Computed values

Task: estimate the r2SCAN+D3 result for ordered Hf₀.₅Ti₀.₅NBr (Pmmn).
Answer: mean atomic volume 20 Å³/atom

Q: What does r2SCAN+U give for FeOsO₄ (P-42₁m)?
A: The mean atomic volume is 11 Å³/atom.

Task: estimate the DFT (PBE) result for CuAl2-type FeSn₂.
Answer: mean atomic volume 19 Å³/atom
When it is measured, the volume is 18.92 Å³/atom (295 K, diffraction).

Q: What does r2SCAN meta-GGA give for Sr₄Cr₃O₇ (Immm)?
A: The mean atomic volume is 14 Å³/atom.